rhombohedral ordered Mg₀.₅Hg₀.₅Te (R3m); r2SCAN; volume: 34.6 Å³ per atom
trigonal calcium hydrosulfide (P3̄m1); r2SCAN; volume: 19.7 Å³ per atom
trigonal ZnMnS₂ (zinc manganese sulfide) (P3m1); r2SCAN+U; volume: 20.9 Å³ per atom
omega-phase zirconium, treated as non-magnetic; r2SCAN; volume: 23.1 Å³ per atom [expt.: Zr (Im-3m): volume 23.72 Å³/atom (diffraction)]
rhombohedral Ba₃SrN₂F₂ (R3m); r2SCAN; volume: 21.9 Å³ per atom
orthorhombic intermetallic Ta₅Mo₆Fe (Immm); r2SCAN; volume: 16.2 Å³ per atom
cubic barium fluoride; r2SCAN; volume: 19.8 Å³ per atom [expt.: volume 19.86 Å³/atom (diffraction)]
tetragonal Cu₂GaBS₄ (I4̄2m); r2SCAN+rVV10; volume: 16.1 Å³ per atom
rhombohedral intermetallic Fe₃Sn₂ (R3̄m); PBEsol; volume: 15.4 Å³ per atom
Na4Li5(BO3)3 (C2/c); r2SCAN; volume: 10.0 Å³ per atom [expt.: volume 10.00 Å³/atom (diffraction)]
FeBe3 (Pm-3m); r2SCAN; volume: 8.5 Å³ per atom
rhombohedral Cd₃Ga₂S₆ (cadmium gallium sulfide) (R3); r2SCAN+rVV10; volume: 24.0 Å³ per atom